Simulation summary

Crystal	Space group	System	Functional	Remark	Theoretical band gap [eV]	experiment
Cd$_{2}$SeTe	R3m	-	PBEsol	doubtful: the gap is so narrow that the bands may be crossed or inverted	0.0	-
sodium antimonite	R$\bar{3}$m	at a pressure of 4.5 GPa	PBE	-	0.3	-
Cd2SSe	Cm	-	PBEsol	-	0.7	-
GeSiO$_{4}$	P$\bar{4}$2$_{1}$m	-	PBE	-	2.6	-
Sn$_{8}$C$_{7}$Ge	P3m1	+1.6% (0001) biaxial strain, out-of-plane dimension fixed	PBE	-	0.0	-
WMoS$_{2}$Se$_{2}$	R3m	-	LDA	-	0.5	WMoS2Se2 (alloy, P63/mmc): optical gap = 1.74 eV (nanostructure, UV-Vis absorbance)
Al2PAs	P3m1	-	HSE06	-	2.5	-
Sn2S3Se	P3m1	-3.6% biaxial strain in the (0001) plane	HSE06@PBE	-	0.9	-